DFT results

* ZrTiN2 (R-3m), -0.8% biaxial strain in the (0001) plane: PBE density of states within about 0.2 eV of the Fermi level 0.376 states/eV per atom, energy relative to the unstrained cell 2.119 meV/atom, mean in-plane stress, positive in tension -3.672 GPa
* B2 RuTi: PBE density of states within about 0.2 eV of the Fermi level 0.273 states/eV per atom, mean Fermi velocity 6.339 10⁵ m/s, Drude plasma energy (mean over directions) 4.742 eV, resistivity times mean free path, ρλ (mean over directions) 15.38 10⁻¹⁶ Ω m²
* WTa₂ (No. 139): PW91 density of states within about 0.2 eV of the Fermi level 0.926 states/eV per atom, mean Fermi velocity 5.326 10⁵ m/s
* TlGaBi₂ (No. 123), pressure: 1.5 GPa: WC (remark: doubtful) density of states within about 0.2 eV of the Fermi level 0.454 states/eV per atom
* TiIrO₄ (No. 65), ε = +1.5% along [001], all other strain components zero: LDA (VWN) density of states within about 0.2 eV of the Fermi level 0.376 states/eV per atom
* ScMn₂Sb₂ (No. 164), -1.2% biaxial strain parallel to (0001): AM05 density of states within about 0.2 eV of the Fermi level 0.834 states/eV per atom, largest spin moment on one atom 3.327 μB
* D022 titanium trialuminide: PW91 density of states within about 0.2 eV of the Fermi level 0.448 states/eV per atom, mean Fermi velocity 4.526 10⁵ m/s
* FePt₂Ni (No. 47), ε = +2.4% along [001], all other strain components zero: PBEsol density of states within about 0.2 eV of the Fermi level 1.074 states/eV per atom, mean Fermi velocity 3.101 10⁵ m/s, spin polarisation near the Fermi level -33.85 %, largest spin moment on one atom 2.984 μB, energy relative to the unstrained cell 8.806 meV/atom, uniaxial stress, positive in tension 8.774 GPa
* trinickel silicide (Ni₃Si) (No. 221), (001) in-plane biaxial strain of +2%, no out-of-plane cell relaxation: AM05 (remark: doubtful) density of states within about 0.2 eV of the Fermi level 0.479 states/eV per atom
* Cu₂ZnSnO₄ (No. 164): PBE density of states within about 0.2 eV of the Fermi level 0.632 states/eV per atom
* Zr₅CN₄ (No. 166), pressure: 6 GPa: PBEsol density of states within about 0.2 eV of the Fermi level 0.319 states/eV per atom
* BaCuSnS₄ (No. 107): PBE+D3 density of states within about 0.2 eV of the Fermi level 0.661 states/eV per atom
* Pd2Si (P63/mmc), at 1.5 GPa: r²SCAN density of states within about 0.2 eV of the Fermi level 0.418 states/eV per atom
* MoTiSe₄ (No. 187): LDA density of states within about 0.2 eV of the Fermi level 0.241 states/eV per atom
* ScPt (No. 221), cell parameters taken from ScRu: r²SCAN (remark: doubtful) density of states within about 0.2 eV of the Fermi level 0.512 states/eV per atom
* W (P63/mmc): r²SCAN density of states within about 0.2 eV of the Fermi level 0.909 states/eV per atom
* Mn₃BN₃ (No. 123): PBEsol density of states within about 0.2 eV of the Fermi level 0.646 states/eV per atom, spin polarisation near the Fermi level -14.78 %, largest spin moment on one atom 2.449 μB
* W₃Ta₃PtAg (No. 47): PBEsol density of states within about 0.2 eV of the Fermi level 0.778 states/eV per atom
* RuNiGe2 (P4/mmm), on the lattice of RuNiSi2: PBE density of states within about 0.2 eV of the Fermi level 0.427 states/eV per atom, mean Fermi velocity 4.691 10⁵ m/s
* cubic tantalum monocarbide: LDA density of states within about 0.2 eV of the Fermi level 0.317 states/eV per atom, mean Fermi velocity 9.516 10⁵ m/s, Drude plasma energy (mean over directions) 8.245 eV, resistivity times mean free path, ρλ (mean over directions) 6.964 10⁻¹⁶ Ω m² [observed: plasma energy = 7.9 eV (fit to optical phase data)]
* L12 CdPt₃, cell parameters taken from MnPt₃: AM05 density of states within about 0.2 eV of the Fermi level 0.792 states/eV per atom, mean Fermi velocity 4.893 10⁵ m/s
* PbGe₃ (No. 156), cell parameters taken from SnGe₃: LAK density of states within about 0.2 eV of the Fermi level 0.091 states/eV per atom
* tetrairon nitride (Fe₄N) (No. 221), ε = +1% along [001], all other strain components zero: PBEsol (remark: doubtful) density of states within about 0.2 eV of the Fermi level 1.268 states/eV per atom
* FeCoPdNi (No. 47): PBEsol density of states within about 0.2 eV of the Fermi level 0.727 states/eV per atom, mean Fermi velocity 3.251 10⁵ m/s, spin polarisation near the Fermi level -61.28 %, largest spin moment on one atom 2.850 μB